formula; space group; system; method; remark; result; observed
LiVIr2; Fm-3m, No. 225; -; r2SCAN+rVV10; -; "shear modulus G 134 GPa; Young's modulus 342 GPa"; -
Ac3GaO; Pm-3m, No. 221; (100) facet; r2SCAN meta-GGA; -; surface energy 0.59 J m-2; -
FeSiN2; Cc, No. 9; -; r2SCAN meta-GGA; -; magnetic moment per atom 0.00 μ_B/atom; -
Ta3Be2Si; Cmcm, No. 63; -; DFT-LDA; -; bulk modulus K 220 GPa; -
Li2WO4·H2O; Ama2; -; r2SCAN meta-GGA; -; atomic volume 13.2 Å³ per atom; -
Sc4TeS2; Cmcm, No. 63; -; r2SCAN meta-GGA; -; formation energy from the elements -1.59 eV per atom; -
tetragonal SnO; -; (001) facet; r2SCAN+rVV10; -; valence band maximum below the vacuum level 4.43 eV; SnO (P4/nmm): ionisation energy 4.65 eV (film, p-type, measured in air, photoelectron spectroscopy in air)
GaTe; R3m, No. 160; -; evGW0 from r2SCAN; -; lowest direct quasiparticle bandgap at the evGW₀ level 1.84 eV; GaTe (P63/mmc): smallest direct gap 1.45 eV (film, optical transmission)
Mg2InNbN4; I-42m, No. 121; (110) facet; r2SCAN+rVV10; -; surface energy 2.20 J m-2; -
LaGeBO5; P31; -; r2SCAN meta-GGA; -; "density 5.15 g/cc; energy above the lowest-energy combination of other phases -5 meV atom⁻¹; cohesive energy 6.30 eV per atom"; -
MnFe2B3; Cmcm, No. 63; -; r2SCAN meta-GGA; -; "shear modulus G 182 GPa; Young's modulus 434 GPa"; -
In2GeTe6; C2/c, No. 15; -; r2SCAN meta-GGA; -; r2SCAN high-frequency relative permittivity 11.03; -
Cu3Ni2SbO6; C2/m, No. 12; (001) facet, on: cation; r2SCAN+U; -; ΔE_ads(CO) at a metal/metalloid cation site -2.25 eV; -
BiRh2O3F3; P31m, No. 157; -; r2SCAN+rVV10; -; magnetic moment per atom 0.00 μ_B/atom; -
Sr7Sn23Sb2O32; P1, No. 1; (100) facet; r2SCAN meta-GGA; -; surface energy 0.37 J m-2; -
Sc5Ta2C6Br; R-3m, No. 166; -; r2SCAN meta-GGA; -; atomic volume 13.2 Å³ per atom; -
Fe4RhPt4B; P1; (001) surface; learned potential, on a structure that it relaxed and DFT didn't; -; MLIP adsorption energy of O (MLIP-relaxed structure, no DFT relaxation) 0.85 eV; -
Co18Au20Ge3; P-3, No. 147; -; r2SCAN meta-GGA; the magnetic order is undecided; "largest atomic magnetic moment 1.97 μB; magnitude of the spin polarisation P at the Fermi energy 49 %"; -
LiGa4Al12As16; I-43m, No. 217; -; r2SCAN meta-GGA; -; bulk modulus K 69 GPa; -
V19Te16; Pm, No. 6; -; r2SCAN+rVV10; -; magnetic moment per atom 0.00 μ_B/atom; -
Os2Al3; I4/mmm; -; r2SCAN meta-GGA; -; "current spin polarization P (majority minus minority) 0.00 %; minimum plasma frequency over all directions 2.54 eV; max. eigenvalue of the ωp tensor 5.15 eV; resistivity × mean free path (ρλ) 16.0 10⁻¹⁶ Ω m²; minimum ρλ over the transport axes 12.3 10⁻¹⁶ Ω m²; worst-axis ρλ product 40.7 10⁻¹⁶ Ω m²"; -
Zn2BeTe3; Imm2; -; r2SCAN+rVV10; -; "shear modulus G 30 GPa; Young's modulus 76 GPa"; -
ZnBeSi2N4; I-4, No. 82; -; r2SCANh; -; theoretical energy gap 4.78 eV; -
MgAl2O4; P3m1, No. 156; -; r2SCAN for the defects, against the other code's G0W0 band edges; -; "p-type doping limit above the G0W0 VBM 3.57 eV; n-type doping limit below the G0W0 CBM 2.76 eV"; -